Crystal	Space group	Case	expt.	Functional	Remark	Result
rhombohedral Ru₅Ir	R32	-2% uniaxial strain along [11-20]	-	MACE-MPA-0 (machine-learned potential)	-	volume 13.8 Å³ per atom
hexagonal ZrNiCu	P6̄2m	-1.5% uniaxial strain along [1-100]	-	LDA	-	density of states within about 0.2 eV of the Fermi level 0.763 states/eV per atom
hexagonal Pb₃BPO₃	P6₃/mmc	-	-	r2SCAN+rVV10	-	formation energy -1.24 eV per atom
cubic Sr₂SnTiO₆	Fm3̄m	-	-	r2SCAN	doubtful: it includes the strain energy of another functional's geometry	formation energy -3.00 eV per atom
alpha-germanium telluride	-	-	GeTe (Fm-3m): volume 27.16 Å³/atom (diffraction)	PW91	-	volume 28.2 Å³ per atom
AgLi7O4	Cm	-	-	rev-vdW-DF2	-	electron effective mass 0.64 electron masses
monoclinic SrHfRu₄Si₄	C2/m	+1.6% biaxial strain in the (010) plane	-	PET-MAD-S 1.6 (machine-learned potential)	-	energy relative to the unstrained cell 6.033 meV/atom; mean in-plane stress, positive in tension 3.543 GPa
tetragonal ordered Zn₀.₂₅Cd₀.₇₅Se	I4̄2m	-	-	HSE06	-	computed band gap 1.52 eV
hexagonal Ti₄CdSnC₂	P6̄m2	on the lattice of Zr4CdSnC2	-	LDA	-	computed band gap 0.00 eV
rhombohedral GeZrCSn	R3m	-	-	optB86b-vdW	-	computed band gap 0.00 eV
monoclinic ZrGeSiO₆	P2	-	-	PBEsol	-	electron effective mass 0.74 electron masses
cubic TaMo₃C₄	Pm3̄m	on the lattice of TaTi3C4	-	PBE	-	density of states within about 0.2 eV of the Fermi level 0.542 states/eV per atom; shear modulus (Hill average) 178.5 GPa; Young's modulus (Hill average) 458.5 GPa; elastic constant C11 710.3 GPa; elastic constant C12 175.5 GPa; elastic constant C44 135.5 GPa
monoclinic Ge₃SeTe₂	C2/m	at 3 GPa	-	r2SCAN	-	lattice constant a 7.059 Å; lattice constant b 12.23 Å; lattice constant c 7.047 Å; density 6.395 g/cm³; mean distance to the nearest neighbour 2.837 Å; shortest distance from Se to its first shell of neighbours 2.807 Å
tetragonal Pb₂ZrSnO₆	P4/mmm	-	-	WC	doubtful: it includes the strain energy of another functional's geometry	formation energy -1.93 eV per atom
monoclinic Co₃Fe	C2/m	+1.2% biaxial strain in the (001) plane	-	PBEsol	-	volume 10.7 Å³ per atom
rhombohedral BiIn₃O₆	R3	-	-	PBE	-	hole mass (harmonic mean over directions) 2.465 m_e
Cu3Au-type Pt₃In	-	+1.6% biaxial strain in the (111) plane	-	PBEsol	-	density of states at the Fermi level 0.800 states/eV per atom; mean Fermi velocity 3.872 10⁵ m/s; energy relative to the unstrained cell 8.256 meV/atom; mean in-plane stress, positive in tension 5.109 GPa
tetragonal AlBN₂	P4̄m2	-3.6% biaxial strain in the (001) plane	-	PBEsol	-	volume 7.7 Å³ per atom
tetragonal silver thiogallate	-	+2% biaxial strain in the (001) plane	unstrained AgGaS2 (I-42d): band gap 2.73 eV	HSE06@PBE	-	computed band gap 2.12 eV
orthorhombic MoSi	Cmmm	on the lattice of TiSi	-	rSCAN	-	density of states within about 0.2 eV of the Fermi level 0.823 states/eV per atom
trigonal SnBi₄Te₇	P3̄m1	-	a = 4.392 Å (trigonal)	rev-vdW-DF2	-	density 7.460 g/cm³; mean distance to the nearest neighbour 3.124 Å; lattice constant a 4.438 Å; lattice constant c 24.11 Å; mean distance from the Sn site to its 6 nearest neighbours 3.170 Å
tetragonal AuGaSe₂	I4̄2m	-	-	PBE	-	volume 33.7 Å³ per atom
tetragonal SrV₂C₂	P4mm	spins alternating (110) planes	-	PBE	-	computed band gap 0.00 eV
triclinic CuMnO₂	P1̄	-	-	vdW-DF-cx	-	electron effective mass 0.86 electron masses